{"compound": "NiPdPtFe", "space_group": "Pmm2", "system": "ε_biax = +1.2% in the (001) plane", "method": "MACE-MPA-0 (machine-learned potential)", "strain energy [meV/atom]": 3.002, "mean in-plane stress σ∥ (positive = tensile) [GPa]": 2.832}
{"compound": "Al2CoRu", "space_group": "P4/mmm", "method": "MACE-MPA-0 (machine-learned potential)", "K0 [GPa]": 185}
{"compound": "ScSbSe2Te", "system": "sheet, +0.5% biaxial strain in its plane", "method": "hybrid DFT (HSE06)", "remark": "doubtful", "CBM depth below vacuum [eV]": 3.85}
{"compound": "ReMoO6", "space_group": "Imma", "system": "at 4.5 GPa", "method": "BLYP", "calculated band gap Eg [eV]": 0.00}
{"compound": "Al3Zr", "space_group": "I4/mmm", "system": "fixed TiAl3 cell", "method": "DFT (PBE)", "remark": "without LO-TO splitting", "highest Γ-point phonon frequency [1/cm]": 377}
{"compound": "BaRbI3", "space_group": "Pnma", "method": "DFT (PBE)", "formation enthalpy [eV atom⁻¹]": -1.88}
{"compound": "La2NiCdSb4", "space_group": "P-4m2", "method": "DFT (PBE)", "mass per unit volume [g/cm^3]": 7.404, "average nearest-neighbor distance [Å]": 3.010, "unit cell dimension a [Å]": 4.401, "c lattice constant [Å]": 10.84, "⟨dNN⟩ (Cd site, 4-fold coordination) [Å]": 2.823}
{"compound": "m-HfO2", "system": "[010] axis strained uniaxially by -2%", "method": "PET-OMAD-S (machine-learned potential)", "volume [Å^3/atom]": 11.3, "experimental value": "unstrained HfO2 (P21/c): volume = 11.53 Å³/atom (diffraction)"}
{"compound": "Au2P3", "space_group": "C2/m", "method": "PET-OMat-S (machine-learned potential)", "formation enthalpy [eV atom⁻¹]": -0.15, "experimental value": "formation enthalpy = -23.3 kcal/mol (298 K)"}
{"compound": "TiHfSnPbO6", "space_group": "F-43m", "system": "at 9 GPa", "method": "HSE03", "calculated band gap Eg [eV]": 2.82}
{"compound": "Be4HfTi3Si4", "space_group": "P2/m", "system": "+1.5% shear strain between [010] and [001]", "method": "SevenNet-0 (machine-learned potential)", "strain energy [meV/atom]": 0.992, "shearing stress (τ) [GPa]": 1.624}
{"compound": "ZnSn2S3", "space_group": "P-3m1", "method": "DFT (r2SCAN)", "formation enthalpy [eV atom⁻¹]": -0.43}
{"compound": "RuHfPb2O6", "space_group": "P4mm", "system": "at 10 GPa", "method": "DFT (PBE)", "volume [Å^3/atom]": 12.9}
{"compound": "TiZrSr2O6", "space_group": "P4/mcc", "method": "PBE+D2", "remark": "doubtful: it includes the strain energy of another functional's geometry", "formation enthalpy [eV atom⁻¹]": -3.35}
{"compound": "HgCd3S3Se", "space_group": "P3m1", "method": "DFT (PBEsol)", "θD from elastic constants [K]": 190.8}
{"compound": "fcc Au", "method": "DFT (PBE)", "density of states within about 0.2 eV of the Fermi energy [states/eV per atom]": 0.281, "⟨vF⟩ [10⁵ m/s]": 13.46}
{"compound": "SrGa2P2", "space_group": "P63/mmc", "method": "PET-OMAD-S (machine-learned potential)", "formation enthalpy [eV atom⁻¹]": -0.67}
{"compound": "ordered GeSe0.375Te0.625", "space_group": "Cm", "method": "SCAN", "remark": "doubtful: it includes the strain energy of another functional's geometry", "formation enthalpy [eV atom⁻¹]": -0.08}
{"compound": "TaFePb4O8", "space_group": "Cmmm", "method": "DFT (PBEsol)", "remark": "doubtful", "largest local spin magnetic moment μ_spin [Bohr magnetons]": 1.704}
{"compound": "Cd2ZnS2Se", "space_group": "Imm2", "method": "HSE06@PBE", "calculated band gap Eg [eV]": 1.75}
{"compound": "ScB4As5", "space_group": "R3m", "method": "GFN1-xTB (tight binding)", "remark": "doubtful: the gap is so narrow that the bands may be crossed or inverted", "calculated direct gap Eg,dir [eV]": 0.137}
{"compound": "1T-HfS2", "space_group": "P-3m1", "system": "+1% uniaxial strain along [11-20]", "method": "PBE+D3(BJ)", "strain energy [meV/atom]": 0.859, "uniaxial stress (tension positive) [GPa]": 1.356}
{"compound": "Hg2AsF", "space_group": "R3m", "method": "DFT (PBE)", "formation enthalpy [eV atom⁻¹]": -0.41}
{"compound": "WGa3Sc3O12", "space_group": "R3", "system": "fixed In3Ga3WO12 cell", "method": "mBJ", "calculated band gap Eg [eV]": 4.23}
{"compound": "GeBiSbTe4", "space_group": "C2/m", "system": "ε_biax = -2.4% in the (001) plane", "method": "MACE-MPA-0 (machine-learned potential)", "strain energy [meV/atom]": 5.883, "mean in-plane stress σ∥ (positive = tensile) [GPa]": -1.261}
{"compound": "YSc2N3", "space_group": "I4/mmm", "method": "DFT (PBEsol)", "elastic stiffness c33 [GPa]": 392.3, "elastic stiffness c44 [GPa]": 146.2, "Poisson's ratio (Hill)": 0.196, "polycrystalline longitudinal elastic wave velocity vl [km/s]": 8.819, "polycrystalline shear wave velocity [km/s]": 5.423, "θD from elastic constants [K]": 771.5}
{"compound": "stannite CdCu2GeSe4", "space_group": "I-42m", "system": "ε_biax = -2.4% in the (001) plane", "method": "DFT (r2SCAN)", "relative change in the (001) interplanar spacing [%]": 3.195}
{"compound": "RuSi", "space_group": "F-43m", "method": "DFT (r2SCAN)", "structural energy difference relative to the P213 form [meV/atom]": 919.8}
{"compound": "GeSi4C4Sn", "space_group": "Imm2", "method": "MACE-MPA-0 (machine-learned potential)", "volume [Å^3/atom]": 13.1}
{"compound": "Eu5MgSb3", "space_group": "P63/mcm", "method": "PBE+U", "unit cell dimension a [Å]": 9.786, "c lattice constant [Å]": 7.078}
{"compound": "Pb5S2Te3", "space_group": "I4/mmm", "method": "DFT (PBEsol)", "remark": "doubtful: the gap is so narrow that the bands may be inverted", "electron effective mass [mₑ]": 0.14}
{"compound": "Ge3SSeTe", "space_group": "P3m1", "method": "PET-OMat-S (machine-learned potential)", "K0 [GPa]": 34}